{"formula": "TaZrAl4", "sg": "F-43m", "xc": "PET-OMAD-S (machine-learned potential)", "polycrystalline longitudinal sound velocity [km/s]": 6.158, "polycrystalline transverse sound velocity [km/s]": 3.771, "θ_D^el [K]": 489.1}
{"formula": "lead iron tantalate", "sg": "P4/mmm", "xc": "LDA", "remark": "not the ground state", "electronic DOS in a window of about ±0.2 eV centered on the Fermi energy [states/eV per atom]": 0.312, "spin polarization around the Fermi energy [%]": -48.79, "largest local spin magnetic moment μ_spin [μB]": 3.193, "experiment": "Pb2FeTaO6 (alloy, R3m): ordered moment 3.08 μB (for Fe, 10 K, neutron powder diffraction)"}
{"formula": "CaO6Rh2", "sg": "P-31m", "case": "fixed SrRh2O6 cell", "xc": "r²SCAN", "spin polarization around the Fermi energy [%]": -99.30, "largest local spin magnetic moment μ_spin [μB]": 0.970}
{"formula": "Al4AsBi5Ga2", "sg": "P3m1", "case": "fixed Ga2Al4AsSb5 cell", "xc": "PET-OMAD-S (machine-learned potential)", "bulk modulus B [GPa]": 62}
{"formula": "Ge3SeTe2", "sg": "P-3m1", "xc": "MACE-MPA-0 (machine-learned potential)", "V/N [A^3/atom]": 25.5}
{"formula": "LiNaNiO2Rb", "sg": "I-4m2", "xc": "PBEsol+DMFT", "highest long-lived on-site d-electron moment in the paramagnetic (PM) phase [μB]": 1.006, "largest instantaneous d-electron local moment [μB]": 1.163}
{"formula": "Al4Au2Ca2PdPt", "sg": "Amm2", "xc": "PBEsol", "V/N [A^3/atom]": 19.3}
{"formula": "B1 tantalum carbide", "xc": "rVV10", "electronic DOS in a window of about ±0.2 eV centered on the Fermi energy [states/eV per atom]": 0.321, "mean Fermi velocity ⟨v_F⟩ [10⁵ m/s]": 9.462}
{"formula": "C10H6Se2", "sg": "P-1", "xc": "HSE06+D3", "longest Se bond length in the first coordination shell [angstrom]": 1.880}
{"formula": "CuS2Zn", "sg": "P3m1", "xc": "PBEsol", "V/N [A^3/atom]": 18.0}
{"formula": "AgMnS4Ti", "sg": "Imma", "xc": "HSE06", "electronic DOS in a window of about ±0.4 eV centered on the Fermi energy [states/eV per atom]": 0.215, "largest local spin magnetic moment μ_spin [μB]": 3.826}
{"formula": "AgCoMg4Pd2", "sg": "R-3m", "xc": "PBEsol", "remark": "not the ground state", "electronic DOS in a window of about ±0.2 eV centered on the Fermi energy [states/eV per atom]": 0.496, "spin polarization around the Fermi energy [%]": -12.85, "largest local spin magnetic moment μ_spin [μB]": 0.757}
{"formula": "Cl6PdSr", "sg": "R-3m", "xc": "HSE06+D3", "remark": "doubtful: it relaxed to a cell whose proportions differ from the given one's by over 8%", "theoretical band gap [eV]": 2.09}
{"formula": "CoMnNi2", "sg": "C2/m", "xc": "PBEsol", "total magnetic moment per atom [Bohr magnetons per atom]": 1.30}
{"formula": "Ag2MnS4Si", "sg": "I-42m", "case": "parallel (FM) spin order", "xc": "B3LYP", "total magnetic moment per atom [Bohr magnetons per atom]": 0.62}
{"formula": "AuPbZn2", "sg": "P4/mmm", "xc": "r²SCAN", "theoretical band gap [eV]": 0.00}